{"formula": "LiCuBi", "sg": "F4̄3m, no. 216", "xc": "PET-OMat-S (machine-learned potential)", "remark": "without LO-TO splitting", "highest optical phonon frequency at Γ [1/cm]": 262}
{"formula": "cubic CsO₄Cl", "xc": "PBE", "remark": "without LO-TO splitting", "highest optical phonon frequency at Γ [1/cm]": 1013}
{"formula": "Mg₃STe₂", "sg": "I4̄m2, no. 119", "xc": "PBE", "remark": "without LO-TO splitting", "highest optical phonon frequency at Γ [1/cm]": 309}
{"formula": "Pb₂TeS", "sg": "R3̄m, no. 166", "case": "(0001) biaxial strain, ε = +3%", "xc": "PBE", "remark": "without LO-TO splitting", "highest optical phonon frequency at Γ [1/cm]": 151}
{"formula": "TiSi₂O₆", "sg": "C222, no. 21", "case": "(001) biaxial strain, ε = +1.5%", "xc": "PBEsol", "remark": "without LO-TO splitting", "highest optical phonon frequency at Γ [1/cm]": 1131}
{"formula": "zinc-blende SiSn", "xc": "r2SCAN", "remark": "without LO-TO splitting", "highest optical phonon frequency at Γ [1/cm]": 349}
{"formula": "In₂GaPAs₂", "sg": "P3m1, no. 156", "xc": "PBEsol", "remark": "without LO-TO splitting", "highest optical phonon frequency at Γ [1/cm]": 317}
{"formula": "BTO (BaTiO₃)", "sg": "Pm3̄m, no. 221", "case": "constrained to the PbTiO₃ lattice", "expt.": "unstrained BaTiO3 (P4mm): highest zone-centre phonon = 515 cm⁻¹ (single crystal, Raman)", "xc": "PBE", "remark": "without LO-TO splitting", "highest optical phonon frequency at Γ [1/cm]": 482}
{"formula": "yttrium niobate (YNbO₄)", "sg": "Cmmm, no. 65", "expt.": "YNbO4 (M fergusonite (monoclinic), C2/c): highest zone-centre phonon = 815 cm⁻¹ (powder, Raman-active modes only, Raman spectroscopy)", "xc": "PBEsol", "remark": "without LO-TO splitting", "highest optical phonon frequency at Γ [1/cm]": 785}
{"formula": "HfZrNbN₃", "sg": "Imm2, no. 44", "xc": "SevenNet-0 (machine-learned potential)", "remark": "without LO-TO splitting", "highest optical phonon frequency at Γ [1/cm]": 468}
{"formula": "InGaS2", "case": "sheet, +1% biaxial strain in its plane", "xc": "PET-MAD-S 1.6 (machine-learned potential)", "remark": "without LO-TO splitting", "highest optical phonon frequency at Γ [1/cm]": 325}
{"formula": "layered perovskite Li₂SrTa₂O₇", "sg": "I4/mmm, no. 139", "xc": "SevenNet-l3i5 (machine-learned potential)", "remark": "without LO-TO splitting", "highest optical phonon frequency at Γ [1/cm]": 763}
{"formula": "fluorite cadmium(II) fluoride", "expt.": "highest zone-centre phonon = 315 cm⁻¹ (300 K, Raman scattering)", "xc": "PBE", "remark": "without LO-TO splitting", "highest optical phonon frequency at Γ [1/cm]": 285}
{"formula": "half-Heusler ScNiBi", "case": "(001) biaxial strain, ε = -2.4%", "xc": "SevenNet-0 (machine-learned potential)", "remark": "without LO-TO splitting", "highest optical phonon frequency at Γ [1/cm]": 197}
{"formula": "Be₂SbI", "sg": "P3m1, no. 156", "xc": "PBE+D3(BJ)", "remark": "doubtful; without LO-TO splitting", "highest optical phonon frequency at Γ [1/cm]": 581}
{"formula": "ZrPCl", "sg": "P3m1, no. 156", "xc": "PET-OMAD-S+D3(BJ) (machine-learned potential)", "remark": "without LO-TO splitting", "highest optical phonon frequency at Γ [1/cm]": 353}
{"formula": "InAgO", "sg": "P4̄2m, no. 111", "xc": "MACE-MPA-0 (machine-learned potential)", "remark": "doubtful: it relaxed to a cell whose proportions differ from the given one's by over 8%; without LO-TO splitting", "highest optical phonon frequency at Γ [1/cm]": 498}
{"formula": "cubic aluminum antimonide", "case": "uniaxial strain ∥ [110]: -1.6%", "expt.": "unstrained AlSb (F-43m): highest zone-centre phonon = 319 cm⁻¹ (infrared reststrahlen reflectivity)", "xc": "PBEsol", "remark": "without LO-TO splitting", "highest optical phonon frequency at Γ [1/cm]": 315}
{"formula": "CoSb₆S₂", "sg": "P6̄2m, no. 189", "xc": "PET-OMat-S (machine-learned potential)", "remark": "without LO-TO splitting", "highest optical phonon frequency at Γ [1/cm]": 158}
{"formula": "hexagonal diamond Si", "sg": "P63/mmc", "case": "+3.6% biaxial strain in the (0001) plane", "expt.": "unstrained Si (4-layer polytype, P63/mmc): highest zone-centre phonon = 516 cm⁻¹ (powder, Raman at room temperature)", "xc": "SCC-DFTB (tight binding)", "remark": "without LO-TO splitting", "highest optical phonon frequency at Γ [1/cm]": 495}
{"formula": "beta-NaS", "sg": "P63/mmc", "case": "+0.5% biaxial strain in the (0001) plane", "expt.": "unstrained NaS (P63/mmc): highest zone-centre phonon = 450 cm⁻¹ (powder, Raman)", "xc": "PBEsol", "remark": "without LO-TO splitting", "highest optical phonon frequency at Γ [1/cm]": 442}
{"formula": "Ga2SeS", "case": "sheet", "xc": "PET-OMat-S (machine-learned potential)", "remark": "without LO-TO splitting", "highest optical phonon frequency at Γ [1/cm]": 320}
{"formula": "WTe2", "case": "sheet, +1% biaxial strain in its plane", "xc": "PBEsol", "remark": "without LO-TO splitting", "highest optical phonon frequency at Γ [1/cm]": 247}
{"formula": "cristobalite-like boron phosphate", "case": "biaxially strained by +2.25% in the (001) plane, cell otherwise fixed", "xc": "PBEsol", "remark": "without LO-TO splitting", "highest optical phonon frequency at Γ [1/cm]": 1105}
{"formula": "Ni₃SO₆", "sg": "R3, no. 146", "xc": "MACE-MPA-0 (machine-learned potential)", "remark": "not the ground state; without LO-TO splitting", "highest optical phonon frequency at Γ [1/cm]": 717}
{"formula": "Pb₂Si₄CGe₅", "sg": "P3m1, no. 156", "xc": "PET-OMat-S (machine-learned potential)", "remark": "without LO-TO splitting", "highest optical phonon frequency at Γ [1/cm]": 520}
{"formula": "PtCu5", "sg": "C2/m", "xc": "EAM (force field)", "remark": "without LO-TO splitting", "highest optical phonon frequency at Γ [1/cm]": 280}
{"formula": "SrCaSn₂O₆", "sg": "P4/mmm, no. 123", "xc": "SevenNet-l3i5 (machine-learned potential)", "remark": "without LO-TO splitting", "highest optical phonon frequency at Γ [1/cm]": 763}
{"formula": "TaMoCo2", "sg": "Cmmm", "case": "+2.4% shear strain between [001] and [100]", "xc": "PET-OMat-S (machine-learned potential)", "remark": "without LO-TO splitting", "highest optical phonon frequency at Γ [1/cm]": 242}
{"formula": "GaAlCO", "sg": "P3m1, no. 156", "xc": "MACE-MPA-0 (machine-learned potential)", "remark": "doubtful: it relaxed to a cell whose proportions differ from the given one's by over 8%; without LO-TO splitting", "highest optical phonon frequency at Γ [1/cm]": 646}
{"formula": "CuSbN₂", "sg": "I4̄2d, no. 122", "xc": "PET-MAD-S 1.6 (machine-learned potential)", "remark": "without LO-TO splitting", "highest optical phonon frequency at Γ [1/cm]": 639}
{"formula": "EuSrNF", "sg": "R3m, no. 160", "xc": "SevenNet-0 (machine-learned potential)", "remark": "without LO-TO splitting", "highest optical phonon frequency at Γ [1/cm]": 370}